| Formula | Space group | System | lab value | Method | Remark | Result |
|---|---|---|---|---|---|---|
| CsNbOBrCl3 | P1 | on the lattice of CsVOBrCl3 | - | HSE | - | lowest optical-branch frequency at the BZ center (negative for an imaginary mode) 31.02 cm^-1 |
| Zn₂In₂O₅ | R3m | - | - | HSE | - | ΔEf -1.51 eV atom⁻¹ |
| 1T-TaTe2 | P-3m1 | - | - | rVV10 | without LO-TO splitting | top zone-centre optical mode 202 cm^-1 |
| zinc-blende MgTe | - | - | - | PET-OMAD-S (machine-learned potential) | - | GH 8.99 GPa; Hill-averaged Young's modulus 25.11 GPa; elastic stiffness c11 46.70 GPa; elastic stiffness c12 37.41 GPa; elastic stiffness c44 13.96 GPa; max. Γ phonon freq. (computed cell) 273.0 cm^-1 |
| BaAu2GaGe | I-4m2 | -0.75% biaxial strain in the (110) plane | - | HSE | - | lowest optical-branch frequency at the BZ center (negative for an imaginary mode) 54.76 cm^-1 |
| Ca2La4Sn2CN | I4/mmm | - | - | vdW-DF | doubtful: the cell and its end members may not have kept one structure | mixing energy relative to CaLa₂SnN and CaLa₂SnC in the P4/mmm structure -8.829 meV atom⁻¹ |
| TaPtS₃Se | Pm | - | - | SCAN+rVV10 | - | DOS within ~0.4 eV of EF 0.317 states/eV per atom |
| Sc2InAl2N5 | R-3m | at 12 GPa | - | PET-OMAD-S (machine-learned potential) | - | volume per atom 9.8 A^3/atom |
| TaMo2N3 | R32 | - | - | HSE | - | ΔEf -0.60 eV atom⁻¹ |
| ordered Ta₀.₇₅Nb₀.₂₅Pd | I4/mmm | - | - | SevenNet-0 (machine-learned potential) | - | volume per atom 16.6 A^3/atom |
| Rb₂SnBrI₃ | Immm | lattice fixed to that of Cs₂SnBrI₃ | - | DD-r2SCANH+SOC | - | calculated bandgap energy 1.57 eV |
| ordered Mg₀.₇₅Zn₀.₂₅S₀.₇₅Te₀.₂₅ | R3m | lattice fixed to that of Cd₃ZnS₃Te | - | HISS | - | calculated Eg^dir 3.083 eV |
| LiBa₂AgP₂ | P-6m2 | - | - | GGA-PBEsol | - | hole eff. mass (directional harmonic avg.) 0.161 m_0; GH 34.12 GPa; Hill-averaged Young's modulus 83.71 GPa; elastic stiffness c11 107.9 GPa; elastic stiffness c12 29.04 GPa |
| MgZn₂In₂O₆ | R3m | +1% (11-20) biaxial strain | - | GGA-PBEsol | doubtful | εs 13.7 |
| CaIn₂O₄ | Cmcm | - | - | GGA-PBEsol | doubtful | hole eff. mass (directional harmonic avg.) 1.317 m_0 |
| Y₂SiSe | I4₁/amd | - | - | WC | - | DOS within ~0.2 eV of EF 0.205 states/eV per atom |
| SnZn₄Se₅ | Imm2 | +0.5% (001) biaxial strain | - | r²SCAN | - | volume per atom 25.2 A^3/atom |
| Y₂WN₄ | Fddd | - | - | GGA-PBEsol | doubtful | direction-averaged optical dielectric constant 7.027; long-wavelength index of refraction (isotropic average) 2.651 |
| BaMoO₄ | P2₁/m | - | BaMoO4 (tetragonal, I41/a): formation enthalpy -1538 kJ/mol | r²SCAN | - | ΔEf -2.75 eV atom⁻¹ |
| ordered In₀.₆Ga₀.₄P₀.₄Sb₀.₆ | C2 | -1.6% (010) biaxial strain | - | r²SCAN | without LO-TO splitting | top zone-centre optical mode 341 cm^-1 |
| CoNiCu₂ | I-4m2 | - | - | PBEsol+DMFT | - | calculated bandgap energy 0.00 eV |
| ordered Ta₁.₅Nb₀.₅Mo | P4/mmm | - | - | HISS | - | volume per atom 17.0 A^3/atom |
| LaNbO4 | F-43m | - | LaNbO4 (C2/c): refractive index 2.087 (at 589 nm, least principal value) | GGA-PBEsol | - | lowest optical-branch frequency at the BZ center (negative for an imaginary mode) 43.25 cm^-1; direction-averaged optical dielectric constant 2.379; long-wavelength index of refraction (isotropic average) 1.542; birefringence (ne − no) 0.000 |
| vacancy-ordered double perovskite Rb₂SnBr₆ | - | +0.75% (001) biaxial strain | - | r²SCAN | - | calculated bandgap energy 1.68 eV |
| ZrTaNb₂N₄ | Pmm2 | - | - | LAK | doubtful: it includes the strain energy of another functional's geometry | ΔEf -1.26 eV atom⁻¹ |
| MgCu₂WO₆ | R3 | - | - | AM05 | doubtful: it includes the strain energy of another functional's geometry | ΔEf -1.54 eV atom⁻¹ |
| ZrWGe₂Si₂ | C2/m | - | - | HSE | - | calculated bandgap energy 0.00 eV |
| MgScPtAg | F-43m | - | - | r²SCAN | - | density ρ 8.786 g/cm³; ⟨dNN⟩ 2.837 Å; a-axis lattice constant 6.553 Å; average of the 8 shortest interatomic distances from the Ag site 2.837 Å |
| ordered FrCs₁.₅Rb₀.₅H₃ | Cm | - | - | r²SCAN | - | εs 9.2 |
| YAl₃O₆ | R3 | +0.75% uniaxial strain parallel to [0001] | - | r²SCAN | - | a-axis lattice constant 5.015 Å; cell length c 13.29 Å; density ρ 4.576 g/cm³; ⟨dNN⟩ 1.904 Å; shortest bond length from Al to its first coordination sphere 1.852 Å; longest Al–neighbour distance in the first coordination sphere 1.982 Å |
| CsAuCdSe₂ | Cmme | - | - | SevenNet-0 (machine-learned potential) | - | volume per atom 33.3 A^3/atom |
| zircon-type LaVO₄ | - | - | LaVO4 (monoclinic monazite, P21/c): band gap 3.5 eV (powder) | vdW-DF-cx | - | calculated bandgap energy 3.00 eV |